DFT results

## tetragonal Mn$_2$FeAl$_3$ [#123]
GGA-PBEsol results
formation energy: -0.27 eV atom⁻¹

## zinc-blende MgSe [#216]
HSE results
calculated largest energy gap near the Fermi level: 3.686 eV
calculated energy of the lowest unoccupied state relative to the highest occupied state: 3.686 eV
experiment: band gap 4.0 eV (zincblende)

## NdSeF [P4/nmm]
GGA-PBEsol results
a-axis lattice constant: 3.992 Å
lattice parameter c: 7.029 Å
experiment: a = 4.02 Å (powder XRD)

## rhombohedral TaV$_3$Te$_8$ [#166], nanosheet, 1L nanosheet
r2SCAN+D3(BJ) results
work function φ: 4.84 eV

## MnS5F [P1]
rVV10 results
remark: doubtful: a label or description may not fit the structure that was computed
a-axis lattice constant: 4.251 Å
lattice parameter b: 4.694 Å
lattice parameter c: 7.807 Å
volumetric mass density: 2.751 g/cm3
average nearest-neighbor distance ⟨d$_{NN}$⟩: 2.052 Å

## Hg2Zn3S2Te3 [Imm2], (010) surface, 8.5 Å film
AM05 results
calculated band-gap energy: 0.83 eV

## rhombohedral Ti$_5$Ta$_3$C$_4$ [#160], Hf$_\text{Ti}$ center (site 1 of 3), 1 out of 20
r²SCAN results
a-axis lattice constant: 6.121 Å
lattice parameter c: 15.02 Å
⟨d⟩ from the doped site to its 3 NNs: 2.258 Å
volumetric strain based on volume per atom: 0.677 %

## Mg3Pd2AuGa3 [P-62m], neutral Au-on-Ga antisite, 27-atom cell
r²SCAN results
N(E) within ~0.4 eV of E$_F$: 0.315 states/eV per atom

## orthorhombic Si$_5$Ge$_3$Sn$_2$ [#44], Va$_\text{Si}^{0}$ center (site 1 of 5), 30-atom supercell, referenced to the pure elements
PET-OMAD-S (machine-learned potential) results
defect formation enthalpy ΔH$_f$: 1.36 eV

## rhombohedral Li$_4$CuCl$_5$ [#160]
GGA-PBEsol results
one-third of the trace of the high-frequency dielectric tensor: 2.948
orientationally averaged refractive index in the long-wavelength limit: 1.717

## tetragonal YCoSb$_2$ [#129]
GGA-PBEsol results
V/N: 21.3 Å^3/atom

## orthorhombic Hf$_2$TiSiGe [#26]
HISS results
calculated band-gap energy: 0.00 eV

## orthorhombic Ag$_2$SnS$_2$Te [#36], (100) surface, 18.4 Å thick layer
LDA results
remark: doubtful: it includes the strain energy of another functional's geometry
surface energy γ: 0.25 J/m^2

## CdHgS2 [R3m], (11-20) surface, 8.3 Å film
HSE06@PBE results
IP: 6.41 eV

## tetragonal Ti$_2$TaNbTe$_2$ [#99]
HSE06+D3(BJ) results
N(E) within ~0.4 eV of E$_F$: 0.471 states/eV per atom

## TlInSe, (100)-oriented film, ~11 Å thick, indexed on the ordered crystal's axes, outermost Tl replaced by Cs
GGA-PBEsol results
average nearest-neighbor distance ⟨d$_{NN}$⟩: 2.945 Å
height difference Δz between the highest and lowest atoms: 9.664 Å
distance from a substituent to the closest unsubstituted atom of the slab: 3.371 Å